Relaxed structures from a DFT study of interstitial C in YOF (R-3m)

They can include metastable forms and reference structures, such as a clean host or a free molecule. Learned potentials proposed many of the starting structures, and made any amorphous part.

A periodic cell (CF22O22Y22, charge +1, atomic moments summing to 0.8 μB), relaxed in r2SCAN with forces of up to 0.22 eV/Å left:
67
Lattice="7.5924 -6.5752 0 -7.5924 -2.1917 6.2998 -1.8981 -7.6711 -6.2998" pbc="T T T"
F -0.065 -8.767 -5.647
F 2.038 -11.977 -5.501
Y -1.934 -9.849 -4.593
Y 1.858 -9.807 -4.56
Y 3.814 -13.177 -4.544
O -0.027 -10.933 -4.059
O 1.851 -7.674 -4.022
O -1.897 -7.639 -3.998
O 3.927 -10.785 -3.855
C 4.282 -9.593 -3.144
O 5.497 -9.894 -2.447
O 0.003 -13.145 -2.312
O -5.73 -9.861 -2.273
O 1.799 -9.94 -2.25
O -1.936 -9.836 -2.328
O -3.832 -6.556 -2.285
O 0.031 -6.562 -2.275
Y -3.835 -10.933 -1.76
Y -0.061 -10.949 -1.797
Y 1.946 -7.733 -1.757
Y 5.666 -7.607 -1.785
Y -5.722 -7.692 -1.719
Y -1.895 -7.659 -1.723
Y 0.027 -4.425 -1.724
Y 3.618 -11.074 -1.467
F -1.88 -12.029 -0.763
F -0.148 -2.251 -0.792
F -5.73 -12.051 -0.667
F -7.619 -8.731 -0.656
F -3.801 -8.746 -0.688
F -0.03 -8.739 -0.701
F -1.924 -5.395 -0.703
F 1.94 -5.43 -0.658
F 1.842 -12.135 -0.614
F 3.818 -8.809 -0.586
F -3.779 -10.972 0.592
F 0.079 -10.917 0.607
F -1.959 -14.175 0.683
F -5.688 -7.694 0.731
F -1.905 -7.601 0.656
F 1.915 -7.646 0.657
F 5.714 -7.608 0.692
F -0.006 -4.38 0.666
F -3.832 -4.433 0.766
Y -1.715 -11.937 1.468
Y -3.78 -8.814 1.742
Y -7.603 -8.743 1.739
Y 0.057 -8.706 1.703
Y 1.915 -5.46 1.724
Y 3.783 -8.743 1.752
Y -5.673 -5.504 1.796
Y -1.887 -5.485 1.755
O -1.778 -9.783 2.218
O 1.899 -9.863 2.3
O -3.784 -6.595 2.324
O 3.809 -6.571 2.297
O -7.605 -6.535 2.296
O 0.019 -6.544 2.287
O -1.924 -3.274 2.266
O -3.802 -8.745 4.013
O -0.001 -8.741 4.014
O -5.705 -5.488 4.035
O -1.895 -5.458 4.013
Y 0.001 -6.576 4.548
Y -3.783 -6.559 4.581
Y -5.724 -3.286 4.568
F -1.911 -7.67 5.601

A periodic cell (CF22O22Y22, charge -2), relaxed in r2SCAN with forces of up to 0.27 eV/Å left:
67
Lattice="7.5924 -6.5752 0 -7.5924 -2.1917 6.2998 -1.8981 -7.6711 -6.2998" pbc="T T T"
F 0.036 -8.789 -5.637
Y 3.837 -13.186 -4.561
Y 1.946 -9.867 -4.562
Y -1.878 -9.88 -4.545
O 0.039 -10.953 -3.995
O 3.839 -10.991 -4.019
O -1.858 -7.701 -4.041
O 1.897 -7.708 -3.989
O -1.852 -9.896 -2.279
O 1.977 -9.907 -2.317
O 5.714 -9.869 -2.3
O -3.77 -6.594 -2.329
O 0.031 -6.586 -2.277
O 0.071 -13.144 -2.249
Y -3.786 -10.993 -1.764
Y 0.051 -10.963 -1.726
Y 3.845 -10.996 -1.737
Y -5.65 -7.703 -1.728
Y 1.936 -7.688 -1.745
Y 5.706 -7.686 -1.723
Y 0.013 -4.39 -1.718
Y -1.861 -7.708 -1.647
F -3.921 -8.94 -0.822
F 0.183 -8.859 -0.765
F -5.65 -12.068 -0.673
F -1.898 -12.082 -0.695
F 1.953 -12.058 -0.659
F -7.578 -8.78 -0.689
F 3.805 -8.793 -0.684
F 1.925 -5.475 -0.681
F -1.822 -5.285 -0.735
F -0.027 -2.186 -0.649
F -3.17 -6.954 0.182
F -1.853 -14.265 0.697
F -3.764 -10.984 0.713
F -0.025 -10.995 0.661
F -5.708 -7.699 0.689
C -1.86 -7.693 0.707
F 5.684 -7.676 0.693
F 1.925 -7.643 0.683
F -3.787 -4.364 0.721
F 0.066 -4.379 0.715
F 3.816 -4.393 0.72
Y -1.874 -12.062 1.748
Y 3.776 -8.8 1.738
Y -3.693 -8.729 1.737
Y -0.129 -8.687 1.668
Y -1.881 -5.581 1.727
Y -7.561 -8.793 1.759
Y -5.693 -5.469 1.769
Y 1.934 -5.483 1.768
O 1.854 -9.865 2.268
O -7.567 -6.595 2.313
O 3.825 -6.598 2.304
O -1.876 -3.257 2.305
O -1.89 -9.963 2.377
O -3.893 -6.523 2.448
O 0.111 -6.511 2.386
O -3.763 -8.769 4.043
O -0.024 -8.75 4.025
O -1.88 -5.513 4.026
O -3.851 -2.24 3.97
O -5.727 -5.437 4.068
Y -5.735 -3.269 4.535
Y -3.795 -6.566 4.607
Y 0.028 -6.573 4.583
F -1.88 -7.662 5.657

A periodic cell (CF22O22Y22, charge -1, atomic moments summing to 0.7 μB), relaxed in r2SCAN with forces of up to 0.18 eV/Å left:
67
Lattice="7.5924 -6.5752 0 -7.5924 -2.1917 6.2998 -1.8981 -7.6711 -6.2998" pbc="T T T"
F 0.043 -8.794 -5.63
Y 3.825 -13.176 -4.581
Y -1.871 -9.89 -4.566
Y 1.943 -9.873 -4.558
O -1.863 -7.697 -4.076
O 0.041 -10.963 -3.996
O 3.84 -10.987 -4.021
O 1.904 -7.699 -3.978
O 0.048 -13.158 -2.265
O -1.853 -9.883 -2.303
O 1.969 -9.905 -2.312
O 5.713 -9.846 -2.314
O -3.768 -6.594 -2.347
O 0.023 -6.596 -2.296
Y -3.78 -10.968 -1.735
Y 0.049 -10.968 -1.728
Y 3.849 -10.989 -1.744
Y -5.653 -7.698 -1.738
Y -1.866 -7.702 -1.749
Y 1.912 -7.706 -1.719
Y 5.709 -7.683 -1.719
Y 0.011 -4.389 -1.728
F -3.882 -8.927 -0.793
F -5.656 -12.061 -0.676
F -1.885 -12.057 -0.694
F 1.949 -12.073 -0.667
F 0.158 -8.86 -0.743
F -7.565 -8.778 -0.678
F 3.805 -8.804 -0.676
F 1.907 -5.484 -0.675
F -1.798 -5.322 -0.746
F -0.018 -2.188 -0.658
F -3.138 -6.962 0.163
F -1.856 -14.248 0.677
F -3.774 -10.975 0.723
F -0.005 -10.986 0.684
F -5.679 -7.699 0.71
C -1.909 -7.666 0.674
F 1.917 -7.66 0.696
F 5.68 -7.692 0.687
F -3.777 -4.386 0.73
F 0.044 -4.379 0.727
F 3.815 -4.392 0.712
Y -1.876 -12.057 1.731
Y -7.561 -8.783 1.737
Y 3.789 -8.787 1.737
Y -0.048 -8.732 1.729
Y -3.774 -8.745 1.814
Y -5.689 -5.474 1.768
Y -1.903 -5.513 1.807
Y 1.924 -5.483 1.756
O -1.891 -9.905 2.324
O 1.87 -9.864 2.286
O -7.57 -6.592 2.305
O 3.816 -6.593 2.296
O 0.066 -6.543 2.34
O -1.882 -3.277 2.318
O -3.876 -6.536 2.455
O -0.004 -8.759 4.024
O -1.875 -5.503 4.047
O -3.829 -2.225 3.979
O -3.78 -8.784 4.06
O -5.718 -5.444 4.064
Y -3.805 -6.569 4.628
Y 0.031 -6.576 4.585
Y -5.704 -3.28 4.565
F -1.881 -7.675 5.641

A periodic cell (CF22O22Y22, charge -4), relaxed in r2SCAN with forces of up to 0.10 eV/Å left:
67
Lattice="7.5924 -6.5752 0 -7.5924 -2.1917 6.2998 -1.8981 -7.6711 -6.2998" pbc="T T T"
F -0.042 -8.773 -5.637
Y 3.787 -13.253 -4.601
Y -1.864 -9.875 -4.598
Y 2.077 -9.753 -4.439
O 3.806 -11.203 -4.136
O -0.058 -10.997 -4.003
O -1.91 -7.71 -4.018
C 3.797 -8.766 -3.151
O 0.003 -13.193 -2.282
O -5.687 -9.861 -2.266
O -1.932 -9.86 -2.3
O -3.791 -6.627 -2.313
O -0.039 -6.589 -2.298
O 1.676 -9.982 -2.189
O 5.896 -9.989 -2.167
Y 3.794 -10.772 -1.863
Y 2.064 -7.775 -1.868
Y 5.518 -7.779 -1.862
Y -3.794 -10.946 -1.772
Y -0.086 -11.011 -1.702
Y -5.651 -7.646 -1.703
Y -1.899 -7.65 -1.718
Y 0.081 -4.451 -1.731
F -1.916 -12.084 -0.685
F 1.91 -12.095 -0.69
F -5.695 -12.016 -0.664
F -7.564 -8.769 -0.685
F -3.792 -8.754 -0.685
F -0.063 -8.756 -0.652
F -1.904 -5.518 -0.656
F 0.049 -2.187 -0.662
F 1.872 -5.451 -0.631
F 3.774 -8.776 -0.472
F -3.772 -10.944 0.469
F -1.87 -14.276 0.625
F 0.066 -10.97 0.649
F -5.692 -7.628 0.649
F 5.699 -7.711 0.662
F -1.903 -7.627 0.684
F 1.917 -7.641 0.683
F -3.798 -4.393 0.681
F -0.026 -4.385 0.681
F 3.763 -4.42 0.67
Y -7.674 -8.699 1.728
Y 0.089 -8.714 1.698
Y -5.691 -5.5 1.713
Y -1.937 -5.505 1.698
Y 1.909 -5.455 1.729
Y 3.797 -8.781 1.769
Y -2.063 -11.951 1.865
Y -3.791 -8.954 1.859
O -5.893 -9.732 2.164
O -1.675 -9.741 2.184
O 1.934 -9.866 2.298
O -7.551 -6.561 2.296
O 3.776 -6.604 2.301
O -3.8 -6.522 2.307
O 0 -6.534 2.281
O -1.903 -3.291 2.264
O 0.061 -8.73 3.999
O -1.875 -5.452 3.995
O -5.68 -5.442 4.013
O -3.805 -8.521 4.13
Y -0.008 -6.6 4.568
Y -3.785 -6.472 4.597
Y -5.725 -3.276 4.595
F -1.862 -7.64 5.624

A periodic cell (CF22O22Y22, charge -3, atomic moments summing to 0.8 μB), relaxed in r2SCAN:
67
Lattice="7.5924 -6.5752 0 -7.5924 -2.1917 6.2998 -1.8981 -7.6711 -6.2998" pbc="T T T"
F -0.035 -8.771 -5.635
Y 3.786 -13.19 -4.582
Y -1.877 -9.864 -4.593
Y 2.019 -9.745 -4.464
O 3.8 -11.093 -4.063
O -0.048 -10.978 -4.009
O -1.917 -7.689 -4.011
C 3.798 -8.767 -3.152
O -0.004 -13.184 -2.286
O -5.689 -9.855 -2.261
O -1.935 -9.858 -2.3
O -3.792 -6.582 -2.307
O -0.024 -6.593 -2.292
O 1.688 -9.981 -2.187
O 5.887 -9.99 -2.181
Y -3.803 -10.959 -1.775
Y 3.792 -10.808 -1.792
Y 2.013 -7.786 -1.84
Y 5.576 -7.788 -1.839
Y -0.089 -11.008 -1.705
Y -5.661 -7.638 -1.708
Y -1.902 -7.647 -1.723
Y 0.084 -4.452 -1.725
F -1.923 -12.083 -0.68
F 1.914 -12.091 -0.682
F -5.7 -12.048 -0.679
F -7.584 -8.757 -0.679
F -3.794 -8.732 -0.692
F -0.051 -8.749 -0.656
F -1.903 -5.51 -0.658
F 1.917 -5.471 -0.653
F 0.037 -2.187 -0.668
F 3.794 -8.799 -0.473
F -3.791 -10.927 0.469
F -1.914 -14.256 0.65
F 0.052 -10.977 0.653
F 5.702 -7.677 0.676
F -5.689 -7.64 0.653
F -1.911 -7.634 0.678
F 1.926 -7.643 0.677
F -3.796 -4.417 0.69
F -0.006 -4.393 0.675
F 3.789 -4.4 0.689
Y -7.673 -8.699 1.722
Y 0.092 -8.717 1.701
Y -5.688 -5.503 1.719
Y -1.929 -5.512 1.704
Y 1.913 -5.449 1.731
Y -2.01 -11.94 1.836
Y -3.79 -8.918 1.789
Y 3.805 -8.766 1.772
O -5.884 -9.735 2.178
O -1.686 -9.744 2.184
O 1.937 -9.868 2.296
O -7.566 -6.557 2.289
O -3.798 -6.569 2.303
O 3.788 -6.586 2.307
O 0.007 -6.541 2.282
O -1.901 -3.295 2.257
O 0.051 -8.747 4.005
O -5.673 -5.462 4.008
O -1.888 -5.469 3.989
O -3.797 -8.632 4.06
Y -0.012 -6.605 4.566
Y -3.784 -6.535 4.579
Y -5.713 -3.286 4.59
F -1.889 -7.654 5.608

A periodic cell (CF22O22Y22, charge -2), relaxed in r2SCAN with forces of up to 0.36 eV/Å left:
67
Lattice="7.5924 -6.5752 0 -7.5924 -2.1917 6.2998 -1.8981 -7.6711 -6.2998" pbc="T T T"
F 0.029 -8.734 -5.565
Y 3.804 -13.116 -4.549
Y -1.887 -9.835 -4.531
Y 1.891 -9.838 -4.537
O -0.015 -10.927 -3.963
O 3.787 -10.94 -3.999
O -1.891 -7.641 -3.968
O 1.878 -7.644 -3.982
O 0.026 -13.126 -2.265
O 5.636 -9.899 -2.251
O -5.62 -9.826 -2.261
O 1.9 -9.842 -2.272
O -3.787 -6.552 -2.262
O 0.009 -6.524 -2.274
O -1.897 -9.832 -2.235
Y -3.773 -10.955 -1.703
Y 3.786 -10.95 -1.705
Y -0.004 -10.95 -1.7
Y -5.693 -7.659 -1.715
Y 5.642 -7.671 -1.721
Y -1.882 -7.632 -1.699
Y 1.882 -7.631 -1.707
Y 0.007 -4.29 -1.719
F -5.691 -12.066 -0.66
F 1.901 -12.023 -0.66
F 0.013 -8.732 -0.712
F -1.856 -5.485 -0.679
F -1.886 -12.018 -0.639
F -7.459 -8.7 -0.582
F -3.785 -8.72 -0.64
F 3.757 -8.744 -0.637
F 1.893 -5.459 -0.638
F 0.063 -2.333 -0.468
F -3.702 -4.404 0.638
F -1.887 -14.235 0.713
F -3.882 -10.973 0.653
F 0.016 -10.93 0.686
F -5.671 -7.594 0.734
F -1.878 -7.64 0.693
F 1.895 -7.632 0.706
F 5.72 -7.645 0.7
F 0.008 -4.417 0.745
F 3.747 -4.329 0.756
Y -3.829 -8.717 1.747
Y -1.898 -11.997 1.773
Y 0.015 -8.78 1.775
Y -7.595 -8.718 1.756
Y 3.852 -8.732 1.754
Y -1.862 -5.472 1.762
Y 1.885 -5.468 1.765
Y -5.678 -5.419 1.787
O -2.086 -9.867 2.203
O 2.101 -9.86 2.211
O -7.596 -6.531 2.313
O -3.77 -6.538 2.31
O 0.014 -6.513 2.276
O 3.819 -6.541 2.312
O -1.861 -3.27 2.314
O 0.008 -10.168 3.552
O -3.849 -8.73 4.034
O -5.636 -5.525 4.031
O -1.885 -5.454 4.034
C 0 -8.799 4.055
Y 0.01 -6.66 4.562
Y -3.767 -6.565 4.583
Y -5.643 -3.297 4.595
F -2.007 -7.591 5.733

A periodic cell (CF22O22Y22, charge -3, atomic moments summing to 0.6 μB), relaxed in r2SCAN with forces of up to 0.27 eV/Å left:
67
Lattice="7.5924 -6.5752 0 -7.5924 -2.1917 6.2998 -1.8981 -7.6711 -6.2998" pbc="T T T"
F -0.085 -8.761 -5.619
Y -1.987 -9.858 -4.564
Y 3.681 -13.135 -4.525
Y 1.845 -9.947 -4.513
O -0.122 -10.921 -4.03
O 3.819 -10.931 -4.039
O -1.963 -7.677 -4.013
O 1.844 -7.713 -4.025
O -0.111 -13.19 -2.269
O -1.963 -9.892 -2.281
O 5.653 -9.887 -2.298
O -5.715 -9.778 -2.279
O -3.772 -6.623 -2.263
O -0.039 -6.6 -2.303
O 1.87 -9.809 -2.24
Y -0.003 -10.998 -1.767
Y 3.725 -10.996 -1.769
Y -5.738 -7.599 -1.767
Y 0.044 -4.352 -1.765
Y -3.897 -10.992 -1.736
Y -1.915 -7.703 -1.739
Y 1.856 -7.658 -1.729
Y 5.655 -7.71 -1.734
F -1.926 -12.071 -0.679
F 1.85 -12.064 -0.664
F -3.837 -8.779 -0.679
F -0.024 -8.799 -0.712
F 3.777 -8.804 -0.671
F -7.645 -8.742 -0.662
F -1.944 -5.505 -0.675
F 1.84 -5.582 -0.613
F -0.174 -2.137 -0.602
F -5.602 -11.938 -0.468
F -1.881 -7.734 0.61
F 1.858 -7.67 0.647
F 3.755 -4.398 0.634
F -1.987 -14.287 0.664
F -0.044 -10.97 0.657
F -3.725 -10.944 0.707
F -5.742 -7.7 0.668
F 5.589 -7.662 0.734
F -3.838 -4.408 0.66
F -0.058 -4.379 0.688
Y -1.897 -12.058 1.725
Y -7.64 -8.792 1.73
Y -3.838 -8.839 1.71
Y -0.063 -8.755 1.719
Y -1.954 -5.501 1.738
Y 3.71 -8.809 1.754
Y -5.701 -5.479 1.763
Y 1.888 -5.453 1.75
O 1.776 -9.73 2.196
O -3.72 -6.741 2.168
O -7.682 -6.641 2.218
O -1.919 -9.874 2.31
O -0.038 -6.574 2.271
O 3.718 -6.638 2.261
O -1.962 -3.312 2.298
O -4.502 -4.781 3.536
O -3.835 -8.841 4
O -0.076 -8.748 4.014
C -5.698 -5.465 4.038
O -1.874 -5.509 4.02
Y -3.804 -6.629 4.548
Y -0.055 -6.596 4.577
Y -5.73 -3.243 4.578
F -1.954 -7.726 5.643

A periodic cell (CF22O22Y22, charge -4), relaxed in r2SCAN with forces of up to 0.11 eV/Å left:
67
Lattice="7.5924 -6.5752 0 -7.5924 -2.1917 6.2998 -1.8981 -7.6711 -6.2998" pbc="T T T"
F 0.203 -8.63 -5.518
Y -1.889 -9.821 -4.73
Y 1.924 -9.815 -4.559
Y 3.806 -13.101 -4.54
O 0.035 -10.92 -4.012
O 3.775 -10.933 -4.023
O -1.906 -7.614 -3.988
O 1.968 -7.63 -3.955
O 1.866 -14.148 -3.931
O 5.557 -9.895 -2.351
O -0.007 -13.076 -2.256
O -5.597 -9.762 -2.258
O 1.9 -9.82 -2.282
O 0.029 -6.634 -2.269
O -3.785 -6.547 -2.268
O -1.884 -9.811 -2.168
Y -0.007 -10.888 -1.757
Y -3.786 -10.898 -1.726
Y 3.788 -10.927 -1.72
Y -5.698 -7.638 -1.695
Y -1.858 -7.628 -1.719
Y 1.94 -7.6 -1.699
Y 5.902 -7.744 -1.633
Y 0.014 -4.117 -1.638
F -5.669 -12.036 -0.669
F -1.924 -12.028 -0.655
F 1.921 -12.029 -0.68
F 3.785 -8.755 -0.651
F -7.585 -8.695 -0.662
F -1.89 -5.43 -0.693
F -3.77 -8.686 -0.621
F 0.066 -8.732 -0.629
F 1.9 -5.413 -0.648
C 0.009 -2.155 -0.605
F 0.015 -10.955 0.533
F -1.908 -14.207 0.707
F -3.817 -10.932 0.671
F -5.675 -7.637 0.693
F -1.826 -7.587 0.664
F 1.937 -7.571 0.7
F -3.763 -4.376 0.675
F 3.809 -4.364 0.687
F 5.516 -7.496 0.78
F 0.003 -4.533 0.79
Y -1.874 -5.443 1.738
Y -1.815 -11.978 1.787
Y -7.574 -8.757 1.794
Y 0.02 -8.797 1.8
Y -3.793 -8.703 1.776
Y 3.835 -8.699 1.79
Y -5.74 -5.399 1.792
Y 1.887 -5.437 1.756
O -1.979 -9.76 2.197
O 2.02 -9.761 2.213
O -7.578 -6.653 2.231
O -3.745 -6.536 2.261
O 0.021 -6.549 2.326
O -1.891 -3.26 2.308
F 0.015 -10.916 2.914
O -3.816 -8.688 4.046
O 0.013 -8.579 3.977
O -5.536 -5.523 3.951
O -1.876 -5.424 4.007
Y -3.752 -6.558 4.566
Y 0.009 -6.519 4.59
Y -5.882 -3.371 4.676
F -1.862 -7.593 5.648

A periodic cell (CF22O22Y22, charge -1, atomic moments summing to 0.7 μB), relaxed in r2SCAN with forces of up to 0.42 eV/Å left:
67
Lattice="7.5924 -6.5752 0 -7.5924 -2.1917 6.2998 -1.8981 -7.6711 -6.2998" pbc="T T T"
F 0.033 -8.739 -5.595
Y 3.793 -13.122 -4.551
Y -1.882 -9.84 -4.534
Y 1.891 -9.84 -4.539
O -0.01 -10.931 -3.969
O 3.784 -10.942 -3.998
O -1.896 -7.645 -3.985
O 1.879 -7.643 -3.994
O 0.013 -13.12 -2.268
O 5.635 -9.883 -2.261
O -5.614 -9.83 -2.267
O 1.894 -9.835 -2.273
O -3.795 -6.554 -2.264
O -0.002 -6.535 -2.27
O -1.883 -9.829 -2.235
Y 3.783 -10.957 -1.708
Y -3.754 -10.942 -1.707
Y 0.007 -10.94 -1.713
Y -5.692 -7.652 -1.714
Y 5.563 -7.691 -1.723
Y -1.894 -7.627 -1.713
Y 1.868 -7.63 -1.721
Y 0.007 -4.309 -1.714
F -5.662 -12.066 -0.666
F 1.895 -12.023 -0.663
F 0.012 -8.74 -0.669
F -1.871 -5.47 -0.684
F 1.898 -5.454 -0.66
F -1.876 -12.031 -0.644
F -7.48 -8.69 -0.58
F -3.785 -8.721 -0.645
F 3.748 -8.747 -0.644
F 0.037 -2.351 -0.454
F -1.893 -14.229 0.71
F -3.852 -10.963 0.663
F 0.015 -10.924 0.705
F -5.666 -7.596 0.73
F -1.865 -7.632 0.684
F 1.888 -7.625 0.692
F 5.7 -7.643 0.684
F -3.721 -4.398 0.659
F 3.743 -4.341 0.746
F 0.013 -4.47 0.764
Y 0.012 -8.77 1.698
Y -3.825 -8.724 1.733
Y 3.851 -8.738 1.745
Y -1.907 -12.01 1.773
Y -7.594 -8.722 1.754
Y -1.865 -5.477 1.764
Y 1.892 -5.474 1.763
Y -5.668 -5.434 1.775
O -2.033 -9.845 2.214
O 2.055 -9.842 2.224
O 0.015 -6.582 2.32
O 3.808 -6.552 2.314
O -7.594 -6.528 2.318
O -3.761 -6.547 2.313
O -1.86 -3.27 2.312
O 0.005 -10.1 3.676
O -3.855 -8.739 4.019
O -5.633 -5.506 4.026
O -1.87 -5.448 4.033
C 0.004 -8.797 4.082
Y -3.767 -6.569 4.583
Y 0.015 -6.57 4.599
Y -5.555 -3.313 4.584
F -1.996 -7.596 5.73

A periodic cell (CF22O22Y22, charge -3, atomic moments summing to 0.8 μB), relaxed in r2SCAN with forces of up to 0.14 eV/Å left:
67
Lattice="7.5924 -6.5752 0 -7.5924 -2.1917 6.2998 -1.8981 -7.6711 -6.2998" pbc="T T T"
F 0.2 -8.633 -5.54
Y -1.889 -9.812 -4.705
Y 1.922 -9.811 -4.559
Y 3.801 -13.103 -4.547
O 0.024 -10.911 -4.018
O 3.773 -10.934 -4.021
O -1.897 -7.612 -4.01
O 1.962 -7.619 -3.952
O 1.866 -14.167 -3.941
O -0.004 -13.074 -2.267
O 5.557 -9.901 -2.329
O -5.638 -9.79 -2.251
O -1.886 -9.806 -2.26
O 1.895 -9.819 -2.283
O -3.786 -6.552 -2.273
O 0.022 -6.598 -2.265
Y -0.011 -10.888 -1.751
Y -3.784 -10.896 -1.74
Y 3.775 -10.936 -1.719
Y 5.84 -7.714 -1.676
Y -5.701 -7.636 -1.702
Y -1.864 -7.629 -1.732
Y 1.933 -7.607 -1.701
Y 0.019 -4.185 -1.692
F -5.655 -12.039 -0.669
F -1.905 -11.984 -0.67
F 1.899 -12.029 -0.681
F 3.782 -8.762 -0.65
F -7.582 -8.69 -0.664
F 0.037 -8.744 -0.655
F -1.891 -5.439 -0.688
F 1.903 -5.428 -0.662
F -3.765 -8.712 -0.645
C 0.015 -2.149 -0.597
F 0.019 -10.935 0.61
F -1.899 -14.176 0.702
F -3.805 -10.925 0.683
F -5.666 -7.636 0.689
F -1.84 -7.607 0.662
F 1.922 -7.592 0.695
F -3.782 -4.382 0.683
F 3.803 -4.37 0.688
F 5.524 -7.504 0.758
F 0.006 -4.496 0.77
Y -1.872 -5.445 1.73
Y 1.886 -5.434 1.75
Y -1.828 -11.986 1.793
Y 0.018 -8.788 1.806
Y -7.568 -8.749 1.777
Y -3.784 -8.711 1.769
Y 3.824 -8.701 1.773
Y -5.722 -5.407 1.796
O -1.961 -9.772 2.24
O 2.001 -9.771 2.249
O -7.571 -6.635 2.255
O -3.739 -6.551 2.272
O 0.018 -6.544 2.312
O -1.892 -3.246 2.288
F 0.017 -10.926 3.142
O 0.017 -8.579 3.996
O -5.526 -5.522 3.971
O -1.87 -5.415 4.004
O -3.783 -8.715 4.06
Y -3.736 -6.561 4.571
Y 0.013 -6.505 4.588
Y -5.806 -3.333 4.627
F -1.852 -7.588 5.647

A periodic cell (CF44O44Y44, charge -2), relaxed in r2SCAN with forces of up to 0.17 eV/Å left:
133
Lattice="-1.8981 -1.0959 12.5995 -11.3886 2.1917 -6.2998 3.7962 -10.9587 -6.2998" pbc="T T T"
O -7.589 -8.775 -10.293
O -5.697 -7.669 -8.58
O -7.588 -4.382 -8.579
Y -7.584 -8.78 -8.017
Y -3.806 -8.774 -8.034
Y -5.688 -5.479 -8.026
F -7.569 -6.566 -6.983
F -3.81 -6.575 -6.964
F -9.492 -3.272 -6.994
F -1.949 -9.882 -6.95
F 1.933 -10.031 -6.779
F -7.49 -8.804 -5.668
F -3.789 -8.759 -5.602
F -0.019 -8.781 -5.584
F -9.473 -5.454 -5.633
F -5.658 -5.453 -5.615
F -1.955 -5.443 -5.561
F -7.596 -2.188 -5.628
F -9.497 1.085 -5.611
Y -5.679 -9.864 -4.568
Y -1.89 -9.862 -4.55
Y -7.546 -6.555 -4.571
Y 0.005 -6.571 -4.567
Y -9.496 -3.301 -4.557
Y -5.694 -3.271 -4.551
Y -7.604 -0.009 -4.567
Y 1.902 -9.866 -4.545
Y -3.782 -6.558 -4.547
O -9.292 -7.685 -4.123
O -5.655 -7.674 -4.006
O -1.894 -7.668 -3.993
O 1.897 -7.676 -3.984
O -7.571 -4.364 -4.01
O -3.802 -4.359 -3.978
O -9.498 -1.103 -4.007
O -5.712 -1.096 -4.015
O -5.679 -9.862 -2.295
O -1.899 -9.861 -2.278
O 1.911 -9.867 -2.256
O -7.521 -6.557 -2.285
O -3.78 -6.557 -2.276
O -0.002 -6.558 -2.281
O -9.47 -3.294 -2.291
O -5.691 -3.283 -2.275
O -1.896 -3.258 -2.28
O -3.861 -0.062 -2.267
O -11.38 -0.009 -2.279
O -7.597 -0.014 -2.299
Y -9.443 -7.694 -1.728
Y -5.677 -7.661 -1.734
Y -1.89 -7.661 -1.714
Y 1.897 -7.665 -1.714
Y -7.595 -4.393 -1.733
Y -3.789 -4.357 -1.714
Y -0.007 -4.361 -1.73
Y -9.49 -1.126 -1.738
Y -5.708 -1.109 -1.724
Y -1.89 -1.014 -1.739
F -7.542 -8.786 -0.66
F -3.802 -8.76 -0.689
F 0 -8.752 -0.725
F -5.665 -5.462 -0.659
F -1.898 -5.454 -0.684
F -7.59 -2.196 -0.664
F -3.796 -2.202 -0.651
F 0.01 -2.186 -0.678
F -9.451 1.066 -0.7
F -9.359 -5.424 -0.591
F 0.005 -10.963 0.663
F -9.46 -7.668 0.722
F -5.714 -7.646 0.688
F -1.914 -7.643 0.669
F -7.53 -4.352 0.739
F -3.789 -4.372 0.711
F -0.005 -4.342 0.663
F -9.468 -1.106 0.689
F -5.683 -1.106 0.711
F -1.899 -1.193 0.761
Y -7.601 -8.768 1.743
Y -3.839 -8.748 1.73
Y -9.492 -5.484 1.73
Y -11.389 -2.195 1.723
Y -7.578 -2.194 1.747
Y -0.005 -2.204 1.741
Y 0.002 -8.805 1.753
Y -5.684 -5.466 1.756
Y -1.888 -5.495 1.76
Y -3.773 -2.2 1.761
O -2.093 -9.877 2.177
O 0.004 -6.5 2.228
O -5.727 -9.875 2.29
O -7.584 -6.568 2.311
O -3.812 -6.559 2.305
O -9.481 -3.29 2.293
O -5.675 -3.276 2.327
O -1.888 -3.311 2.334
O -11.357 -0.011 2.272
O -7.578 -0.005 2.294
O -3.792 -0.003 2.319
O 0 -10.192 3.527
O -3.862 -8.755 4.016
C 0.001 -8.813 4.034
O -5.699 -5.468 4.034
O -1.911 -5.491 4.029
O -11.392 -2.204 3.992
O -7.59 -2.194 4.018
O -3.781 -2.19 4.04
Y 0.004 -6.677 4.543
Y -1.945 -9.881 4.573
Y -3.787 -6.585 4.578
Y -9.497 -3.29 4.564
Y -5.681 -3.281 4.589
Y -1.884 -3.317 4.587
Y -11.373 -0.016 4.558
Y -7.591 0.001 4.574
Y -3.787 0 4.593
F -7.595 -4.373 5.62
F -3.797 -4.379 5.636
F 0.01 -4.378 5.631
F -9.52 -1.124 5.588
F -5.7 -1.092 5.622
F -1.877 -1.102 5.626
F -2.028 -7.625 5.713
F -7.687 -0.041 6.923
F 0.001 -6.586 7.006
F -5.695 -3.284 6.994
F -1.897 -3.29 6.998
Y -3.799 -4.354 8.058
Y -5.695 -1.052 8.071
Y -1.889 -1.056 8.061
O -1.906 -5.473 8.592
O -3.796 -2.172 8.598
O -1.822 -1.156 10.312
